Simulation summary

| Crystal | Space group | System | Theory | Volume [Å³ per atom] | experiment |
|---|---|---|---|---|---|
| boron monosulfide | No. 194 | - | r²SCAN+rVV10 | 10.8 | - |
| AgCuI₄Mg | No. 5 | - | HSE06 | 36.5 | - |
| KBaSrO6At | F-43m | - | r²SCAN | 16.7 | - |
| AgAuBa₂In | No. 44 | - | PBEsol | 29.8 | - |
| Ga₂MgPt₄Zr | No. 38 | - | r²SCAN | 16.5 | - |
| Ce₂O₆Zr | No. 164 | - | r²SCAN | 12.6 | - |
| GeMgTe₂ | No. 123 | - | SCAN+rVV10 | 25.9 | - |
| NiRuSc₂ | No. 225 | - | PBEsol | 15.5 | - |
| Na₂O₆SeZr | No. 148 | +1% biaxial strain in the (0001) plane | PET-OMat-S (machine-learned potential) | 11.6 | - |
| BiInSe₂ | No. 160 | R3m order with 55% unlike pairs | r²SCAN | 30.1 | - |
| AlIn₃N₅Sc | No. 44 | +1% biaxial strain in the (001) plane | MACE-MPA-0 (machine-learned potential) | 14.6 | - |
| CdHgV2O6 | P1 | - | PET-OMat-S (machine-learned potential) | 19.5 | - |
| double perovskite Ba2ScTaO6 | Fm-3m | - | HSE06 | 13.9 | - |
| orthorhombic indium orthovanadate | - | - | mBEEF | 13.7 | volume = 13.53 Å³/atom (diffraction) |
| tantalum monoarsenide | No. 109 | +2% uniaxial strain along [100] | optPBE-vdW | 18.0 | - |
| Sr2MgTe3 | P-3m1 | - | MS2 | 33.3 | - |
| PdSe₄Sn | No. 12 | started as C2/m | rVV10 | 24.3 | - |
| β-molybdenum digermanide | - | - | WC | 14.9 | MoGe2 (Pnma): volume = 15.65 Å³/atom (diffraction) |
| C6Cl4BrNO | P21 | - | rVV10 | 17.3 | - |
| Al₃La₂Pd₄Si | No. 115 | +0.8% biaxial strain in the (100) plane | r²SCAN+SOC | 19.5 | - |
| arsenic monoselenide | No. 15 | at 3 GPa | rev-vdW-DF2 | 23.4 | AsSe (P21/c) at ambient pressure: volume = 26.63 Å³/atom (diffraction) |
| Mn3Si | Fm-3m | +1% biaxial strain in the (001) plane | MACE-MPA-0 (machine-learned potential) | 11.0 | unstrained Mn3Si (Fm-3m): volume = 11.71 Å³/atom (diffraction) |
| carbon diselenide | No. 64 | at 3 GPa | HSE06+D3 | 24.0 | - |
| PdO2F2 | P-1 | - | rev-vdW-DF2 | 12.8 | - |
| Ni8Sn3 | C2/m | - | HSE06 | 12.8 | - |
| As₂La₂Pt | No. 194 | +1.5% biaxial strain in the (0001) plane | N12 | 24.8 | - |
| CaPb₂Te₃ | No. 164 | - | PBEsol | 32.8 | - |
| NiGeS2 | P4/nmm | - | rev-vdW-DF2 | 18.7 | - |
| UPdZn4 | F-43m | - | SevenNet-l3i5 (machine-learned potential) | 17.1 | - |
| AlGaNi₃Ta | No. 51 | - | MACE-MPA-0 (machine-learned potential) | 12.9 | - |
| Sc₈Se₃Sn₄Te | No. 166 | - | B1WC | 22.6 | - |
| titanium monosilicide | No. 123 | - | r²SCAN | 14.3 | - |